At the PET-OMat-S (machine-learned potential) level, MnNi₂Al₃ (space group P4/mmm, #123) shows a C44 of 122.6 GPa, a Hill-averaged Poisson ratio of 0.294, a polycrystalline longitudinal sound velocity of 6.667 km/s, a polycrystalline shear wave velocity of 3.603 km/s and an elastic Debye temperature θ_D of 517.6 K. According to PET-OMat-S (machine-learned potential), HgCd7S6Se2 (space group P3m1) has a C44 of 14.56 GPa, a Hill-averaged Poisson ratio of 0.350, a polycrystalline longitudinal sound velocity of 3.765 km/s, a polycrystalline shear wave velocity of 1.807 km/s and an elastic Debye temperature θ_D of 201.2 K. At the PET-OMat-S (machine-learned potential) level, Sc₄RhCo₂Zn (space group R3̄m, #166) shows a C44 of 48.22 GPa, a Hill-averaged Poisson ratio of 0.307, a polycrystalline longitudinal sound velocity of 5.327 km/s, a polycrystalline shear wave velocity of 2.813 km/s and an elastic Debye temperature θ_D of 367.7 K. Experiment gives CdTe (F-43m) a Debye temperature of 162.7 K (single crystal, from elastic constants). Experiment gives CdTe (zincblende, F-43m) a Poisson's ratio of 0.41, a longitudinal speed of sound of 3.4 km/s (300 K) and a transverse speed of sound of 1.7 km/s (300 K). At the GGA-PBEsol level, cinnabar cadmium(II) telluride shows a C44 of 18.93 GPa, a Hill-averaged Poisson ratio of 0.337, a polycrystalline longitudinal sound velocity of 3.252 km/s, a polycrystalline shear wave velocity of 1.612 km/s and an elastic Debye temperature θ_D of 172.6 K. At the MACE-MPA-0 (machine-learned potential) level, BaYMn₄P₄ (space group P4/mmm, #123) (at 3 GPa) shows a C44 of 64.21 GPa, a Hill-averaged Poisson ratio of 0.281, a polycrystalline longitudinal sound velocity of 5.650 km/s, a polycrystalline shear wave velocity of 3.118 km/s and an elastic Debye temperature θ_D of 409.0 K. As measured, BeO (hexagonal, P63mc) has a Poisson's ratio of 0.26 (ceramic, 99.5% pure). At the DFT-LDA level, B1 beryllium monoxide shows a C44 of 314.5 GPa and a Hill-averaged Poisson ratio of 0.230. According to MACE-MPA-0 (machine-learned potential), Ca2PdAu3Ga2 (space group P3m1) has a C44 of 28.64 GPa, a Hill-averaged Poisson ratio of 0.310, a polycrystalline longitudinal sound velocity of 3.182 km/s, a polycrystalline shear wave velocity of 1.671 km/s and an elastic Debye temperature θ_D of 202.1 K. At the MACE-MPA-0 (machine-learned potential) level, Y6Ir4AgAu (space group I4/mmm) shows a C44 of 42.10 GPa, a Hill-averaged Poisson ratio of 0.351, a polycrystalline longitudinal sound velocity of 3.760 km/s, a polycrystalline shear wave velocity of 1.803 km/s and an elastic Debye temperature θ_D of 217.0 K. According to r²SCAN, Ga3NP2 (space group P3m1) has a C44 of 54.85 GPa, a Hill-averaged Poisson ratio of 0.263, a Vickers hardness predicted by an empirical model of 8.823 GPa, a polycrystalline longitudinal sound velocity of 6.291 km/s, a polycrystalline shear wave velocity of 3.570 km/s and an elastic Debye temperature θ_D of 457.7 K. According to MACE-MPA-0 (machine-learned potential), Fe₃Co₃Cu₄ (space group P3m1, #156) has a C44 of 37.38 GPa, a Hill-averaged Poisson ratio of 0.343, a polycrystalline longitudinal sound velocity of 4.737 km/s, a polycrystalline shear wave velocity of 2.317 km/s and an elastic Debye temperature θ_D of 341.3 K. According to EAM (force field), Zr₃PdNiCuAl₃ (space group P6̄, #174) (remark: doubtful: it relaxed to a cell whose proportions differ from the given one's by over 8%) has a C44 of 42.97 GPa, a Hill-averaged Poisson ratio of 0.415, a polycrystalline longitudinal sound velocity of 4.856 km/s, a polycrystalline shear wave velocity of 1.852 km/s and an elastic Debye temperature θ_D of 242.0 K. At the GGA-PBEsol level, Li₃Ge (space group Fm3̄m, #225) shows a C44 of 46.48 GPa and a Hill-averaged Poisson ratio of 0.205. When PtFe (L1_0, P4/mmm) is measured, the Debye temperature is 340 K (correlated Debye model). When PtFe (P4/mmm) is measured, the Poisson's ratio is 0.31 (293 K, electromagnetic acoustic resonance). At the SevenNet-l3i5 (machine-learned potential) level, PtFe (space group R3̄m, #166) shows a C44 of 63.20 GPa, a Hill-averaged Poisson ratio of 0.394, a polycrystalline longitudinal sound velocity of 4.242 km/s, a polycrystalline shear wave velocity of 1.774 km/s and an elastic Debye temperature θ_D of 246.0 K. At the MACE-MPA-0 (machine-learned potential) level, La₂PdCuSb₂O₂ (space group P4̄m2, #115) shows a C44 of 28.47 GPa, a Hill-averaged Poisson ratio of 0.325, a polycrystalline longitudinal sound velocity of 3.930 km/s, a polycrystalline shear wave velocity of 2.001 km/s and an elastic Debye temperature θ_D of 243.6 K. According to PET-OMAD-S (machine-learned potential), SrMoCO₂ (space group P4/mmm, #123) has a C44 of 87.42 GPa, a Hill-averaged Poisson ratio of 0.266, a polycrystalline longitudinal sound velocity of 7.419 km/s, a polycrystalline shear wave velocity of 4.188 km/s and an elastic Debye temperature θ_D of 594.5 K. At the SevenNet-l3i5 (machine-learned potential) level, TlHgNO₃Cl₂ (space group P6₃/mmc, #194) shows a C44 of 3.71 GPa, a Hill-averaged Poisson ratio of 0.399, a polycrystalline longitudinal sound velocity of 1.740 km/s, a polycrystalline shear wave velocity of 0.715 km/s and an elastic Debye temperature θ_D of 85.63 K. According to r²SCAN, InCoSb (space group F4̄3m, #216) has a C44 of 32.78 GPa, a Hill-averaged Poisson ratio of 0.328, a polycrystalline longitudinal sound velocity of 4.275 km/s, a polycrystalline shear wave velocity of 2.162 km/s and an elastic Debye temperature θ_D of 268.6 K. According to PET-MAD-S 1.6+D3(BJ) (machine-learned potential), PbSrSTe (space group R3m, #160) has a C44 of 36.97 GPa, a Hill-averaged Poisson ratio of 0.259, a polycrystalline longitudinal sound velocity of 3.587 km/s, a polycrystalline shear wave velocity of 2.046 km/s and an elastic Debye temperature θ_D of 215.8 K. According to SevenNet-l3i5 (machine-learned potential), FeCo₄In₅ (space group P4/mmm, #123) has a C44 of 49.23 GPa and a Hill-averaged Poisson ratio of 0.412. In experiments on AgGaTe2 (I-42d), the longitudinal speed of sound is 2.99 km/s. In experiments on AgGaTe2 (chalcopyrite, I-42d), the Debye temperature is 212 K. At the optB86b-vdW level, silver gallium ditelluride (space group P4̄m2, #115) shows a C44 of 19.88 GPa, a Hill-averaged Poisson ratio of 0.358, a polycrystalline longitudinal sound velocity of 3.310 km/s, a polycrystalline shear wave velocity of 1.555 km/s and an elastic Debye temperature θ_D of 166.3 K. According to MACE-MPA-0 (machine-learned potential), LaAu₂Zn₂ (space group I4/mmm, #139) has a C44 of 25.07 GPa, a Hill-averaged Poisson ratio of 0.412, a polycrystalline longitudinal sound velocity of 3.039 km/s, a polycrystalline shear wave velocity of 1.176 km/s and an elastic Debye temperature θ_D of 143.4 K. According to PET-MAD-S 1.6 (machine-learned potential), SrAg₆As₂ (space group P4/mmm, #123) has a C44 of 23.56 GPa, a Hill-averaged Poisson ratio of 0.356, a polycrystalline longitudinal sound velocity of 3.476 km/s, a polycrystalline shear wave velocity of 1.644 km/s and an elastic Debye temperature θ_D of 202.9 K. According to MACE-MPA-0 (machine-learned potential), DyCsSe₂ (space group R3̄m, #166) has a C44 of 20.65 GPa, a Hill-averaged Poisson ratio of 0.238, a polycrystalline longitudinal sound velocity of 3.340 km/s, a polycrystalline shear wave velocity of 1.959 km/s and an elastic Debye temperature θ_D of 201.1 K. According to SevenNet-0 (machine-learned potential), Pd₂CuAl₄ (space group R3̄m, #166) has a C44 of 14.47 GPa, a Hill-averaged Poisson ratio of 0.436, a polycrystalline longitudinal sound velocity of 5.075 km/s, a polycrystalline shear wave velocity of 1.714 km/s and an elastic Debye temperature θ_D of 233.3 K. At the EAM (force field) level, Ti5Ni4Pt (space group P4/mmm) (remark: doubtful: it relaxed to a cell whose proportions differ from the given one's by over 8%) shows a C44 of 86.96 GPa and a Hill-averaged Poisson ratio of 0.377. According to PET-OMat-S (machine-learned potential), MnFe₃Ga₄ (space group P4/mmm, #123) has a C44 of 86.32 GPa, a Hill-averaged Poisson ratio of 0.353, a polycrystalline longitudinal sound velocity of 4.940 km/s, a polycrystalline shear wave velocity of 2.356 km/s and an elastic Debye temperature θ_D of 340.5 K. According to PET-MAD-S 1.6 (machine-learned potential), BaCaBi (space group P4/nmm, #129) (on the lattice of BaCaSb) has a C44 of 15.95 GPa, a Hill-averaged Poisson ratio of 0.253, a polycrystalline longitudinal sound velocity of 3.148 km/s, a polycrystalline shear wave velocity of 1.812 km/s and an elastic Debye temperature θ_D of 179.7 K. According to SevenNet-0 (machine-learned potential), Cs₂Sr₂AsSb (space group P4mm, #99) (remark: doubtful: it relaxed to a cell whose proportions differ from the given one's by over 8%) has a C44 of 8.57 GPa, a Hill-averaged Poisson ratio of 0.271, a polycrystalline longitudinal sound velocity of 2.651 km/s, a polycrystalline shear wave velocity of 1.486 km/s and an elastic Debye temperature θ_D of 137.8 K. At the PET-OMAD-S+D3(BJ) (machine-learned potential) level, In2Al4As3Bi3 (space group P3m1) (on the lattice of In2Al4As3Sb3) shows a C44 of 18.22 GPa, a Hill-averaged Poisson ratio of 0.357, a polycrystalline longitudinal sound velocity of 3.835 km/s, a polycrystalline shear wave velocity of 1.808 km/s and an elastic Debye temperature θ_D of 202.6 K. According to MACE-MPA-0 (machine-learned potential), Nb₈Ni (space group I4/mmm, #139) has a C44 of 22.20 GPa, a Hill-averaged Poisson ratio of 0.413, a polycrystalline longitudinal sound velocity of 5.191 km/s, a polycrystalline shear wave velocity of 1.993 km/s and an elastic Debye temperature θ_D of 259.9 K. According to MACE-MPA-0 (machine-learned potential), Cd₇Se₅Te₂ (space group R3m, #160) has a C44 of 11.32 GPa, a Hill-averaged Poisson ratio of 0.344, a polycrystalline longitudinal sound velocity of 3.229 km/s, a polycrystalline shear wave velocity of 1.573 km/s and an elastic Debye temperature θ_D of 165.6 K. At the GGA-PBEsol level, MnGe4S5 (space group I4) (remark: not the ground state) shows a C44 of 18.49 GPa, a maximum local spin moment of 4.224 μ_B, a Hill-averaged Poisson ratio of 0.231, a polycrystalline longitudinal sound velocity of 4.822 km/s, a polycrystalline shear wave velocity of 2.853 km/s and an elastic Debye temperature θ_D of 355.2 K.